First-principles data

We ran DFT-PBEsol on GaAuI4 (#82) and found that its V/N is 37.3 Å3/atom.
We ran DFT-PBEsol on Sc2Se3 (R-3) and found that its V/N is 23.7 Å3/atom.
When tetragonal strontium carbide (#139) (-1.2% biaxial strain parallel to (110)) is calculated with DFT-r2SCAN, the V/N is 18.7 Å3/atom. When unstrained SrC2 (I4/mmm) is measured, the volume is 19.09 Å³/atom (diffraction).
When mercuric oxide (#154) is calculated with PBEsol+D3(BJ), the V/N is 15.7 Å3/atom. As measured, HgO (Imm2) has a volume of 16.13 Å³/atom (diffraction).
We ran DFT-HSE06 on CdCaF4 (#123) and found that its V/N is 13.5 Å3/atom.
We ran DFT-r2SCAN on TaPtAl (F-43m) and found that its V/N is 18.3 Å3/atom.
We ran PET-OMAD-S (machine-learned potential) on SnGe6Si (#160) and found that its V/N is 23.8 Å3/atom.
We ran MACE-MPA-0 (machine-learned potential) on GaNb5 (#10) and found that its V/N is 17.6 Å3/atom.